Al$_2$In$_2$N$_5$Sc (space group R3m), on the lattice of In2GaAl2N5 by DFT-r2SCAN -> ⟨d$_{NN}$⟩ 1.949 Å, average distance from the Sc site to its 4 nearest neighbors 2.043 Å
calcium ferrite-type strontium indate, +1.6% biaxial strain in the (001) plane by DFT-PBEsol -> volume 13.4 A^3/atom [expt.: unstrained SrIn2O4 (Pnma): volume 13.10 Å³/atom (diffraction)]
Ca3CdO4 (space group Pm-3m) by vdW-DF3-opt1 -> K$_0$ 123 GPa
GeC (space group R-3m), -1.5% biaxial strain in the (10-10) plane by WC -> volume 12.0 A^3/atom
PbZnSSe (space group P3m1) by DFT-PBEsol (remark: doubtful) -> one-third of the trace of the high-frequency dielectric tensor 9.658, mean phonon thermal conductivity κ$_{ph}$ at a temperature of 300 K 3.205 W/m-K, lattice thermal conductivity perpendicular to the c axis at 300 K 3.572 W/m-K, κ$_L$ along the c axis at 300 K 2.472 W/m-K, orientation-averaged phonon thermal conductivity at 300 K for isotopically pure material 3.243 W/m-K, zero-frequency electronic refractive index (directional average) 3.108
As$_2$CaGeO$_8$ (space group C2/m) by r²SCAN+D3(BJ) -> formation energy from the elements -1.89 eV per atom
Rb2Cu2HfS4 (space group C222), -1.5% uniaxial strain along [001] by r²SCAN-L -> volume 23.9 A^3/atom
AtI$_3$ (space group Cmc2$_1$) by rVV10 -> computed E$_g$^dir 0.678 eV
Ge$_4$Ni$_2$Pt (space group R$\bar{3}$m) by DFT-PBEsol -> formation energy from the elements -0.35 eV per atom
F$_6$NO$_2$Ru (space group Cmmm) by r²SCAN+D3(BJ) -> min. optical phonon freq. at Γ (imag. as negative) -26.91 cm⁻¹
MgSe$_3$Zn$_2$ (space group P31m) by DFT-PBEsol -> C13 37.75 GPa, C33 102.7 GPa, C44 18.21 GPa, Poisson's ratio (Voigt–Reuss–Hill average) 0.334, aggregate compressional wave velocity V$_P$ 4.346 km s⁻¹, isotropic aggregate V$_S$ 2.172 km s⁻¹
Ca2Ag2Al (space group Immm) by DFT-HSE06 -> computed E$_g$ 0.00 eV
SnGeSeTe (space group R3m) by DFT-r2SCAN -> hole effective mass (harmonic mean over directions) 0.189 mₑ
Mg$_3$SSe$_2$ (space group Immm) by DFT-PBEsol -> formation energy from the elements -1.33 eV per atom
SrCa4CdSe6 (space group C2/m), -2.4% biaxial strain in the (010) plane by DFT-r2SCAN -> elastic strain energy 10.30 meV/atom, half-trace of the in-plane stress tensor (compression negative) -2.682 GPa
AlSeSi (space group R$\bar{3}$m) by rev-vdW-DF2 -> formation energy from the elements -0.51 eV per atom
Al$_2$PtRu$_2$Ti (space group Cmmm) by DFT-HSE06 (remark: without LO-TO splitting) -> maximum zone-center phonon frequency (no LO-TO splitting) 353 cm⁻¹
CrB-type yttrium monosilicide (space group Cmcm), -1.5% biaxial strain in the (100) plane by DFT-PBEsol -> DOS within ~0.2 eV of E$_F$ 0.507 states/eV per atom, mean Fermi velocity ⟨v$_F$⟩ 4.455 10⁵ m/s, elastic strain energy 5.864 meV/atom, half-trace of the in-plane stress tensor (compression negative) -3.080 GPa
TaGe$_2$ (tantalum digermanide) (space group I4/mmm), on the lattice of MoGe2 by DFT-r2SCAN -> ⟨d$_{NN}$⟩ 2.705 Å, average distance from the Ta site to its 10 nearest neighbors 2.716 Å
AlN$_7$Sc$_5$Y (space group R3m) by DFT (LDA) -> computed E$_g$ 0.00 eV
CuInPd$_2$ (space group Fm$\bar{3}$m), on the lattice of HfPd2In by DFT-r2SCAN (remark: without LO-TO splitting) -> maximum zone-center phonon frequency (no LO-TO splitting) 129 cm⁻¹
L21 AlCo$_2$Nb by HSE03 (remark: without LO-TO splitting) -> maximum zone-center phonon frequency (no LO-TO splitting) 313 cm⁻¹
hexagonal barium bromide, -1.5% uniaxial strain along [1-100] by DFT-r2SCAN -> static dielectric constant ε$_0$ 11.6
CdPb$_3$S$_2$Se$_2$ (space group R3m) by DFT-HSE06 -> computed E$_g$^dir 1.005 eV